Sr2MgIr3Ga4 (space group #115) by r2SCAN => bulk modulus 100 GPa
BaMg3In3 (space group Pmmn) by r2SCAN => bulk modulus 39 GPa
Zr5Ge2Bi2 (space group #64) by r2SCAN => bulk modulus 105 GPa
SrVCoAs2 (space group #119) by r2SCAN => bulk modulus 65 GPa
Ta6FeAl (space group #200) by r2SCAN => bulk modulus 188 GPa
LaMg2GaGe (space group #107) by r2SCAN => bulk modulus 62 GPa
barium titanium trisulfide (space group #11) by r2SCAN+rVV10 => bulk modulus 40 GPa [lab value: BaTiS3 (P63/mmc): bulk modulus 55.4 GPa (powder, synchrotron XRD in a diamond anvil cell)]
Ba3Zn2In9 (space group #71) by r2SCAN => bulk modulus 38 GPa
SrCu3Au2 (space group #191) by r2SCAN => bulk modulus 99 GPa
Y10In3Bi3 (space group #189) by r2SCAN => bulk modulus 61 GPa
Hg2InBi5 (space group Cm) by r2SCAN+rVV10 => bulk modulus 38 GPa
CaMg2TeO6 (space group R3) by r2SCAN => bulk modulus 135 GPa
La3NiPt2In3 (space group #189) by r2SCAN => bulk modulus 86 GPa
Y2AgGe (space group #38) by r2SCAN => bulk modulus 76 GPa
V3MnRu4 (space group R-3m) by r2SCAN => bulk modulus 251 GPa
HfZr4N (space group C2/c) by r2SCAN => bulk modulus 121 GPa